Simulation summary

compound; space group; case; theory; remark; computed E_g [eV]; measured
stannite Cu2CdGeSe4; I-42m; -1.5% biaxial strain in the (100) plane; HSE06; -; 0.93; unstrained Cu2CdGeSe4 (tetragonal stannite, I-42m): band gap = 1.2 eV (single crystal, 300 K, optical absorption)
C₄H₄GaI₃N₂; P1̄; +1.6% equibiaxial strain in (001), other strain components zero; LDA; -; 2.13; -
RuNiCo4; C2/m; -; PBEsol+DMFT; -; 0.00; -
Zr2Al3; Fdd2; -; HSE12s; -; 0.00; -
In₂Ga₂SSe₅; P3̄m1; -; HSE12; doubtful; 0.62; -
MnFe₂Al₄; R3̄m; -; PBEsol+SOC; doubtful; 0.00; -
SrNiBr₆; R3̄; -; HSE06; -; 1.31; -
MgRh2S4; Fd-3m; on the lattice of MnRh2S4; PBEsol+DMFT; -; 1.26; -
In6P3AsSb2; P3m1; +2% uniaxial strain along [0001]; HSE06; -; 0.00; -
HfFeRhIn; F4̄3m; -; LDA (VWN); -; 0.00; -
TiMnFe4; F-43m; -; MS0; doubtful; 0.00; -
CdHg₄S₂Se₃; Imm2; -; MS1; -; 0.00; -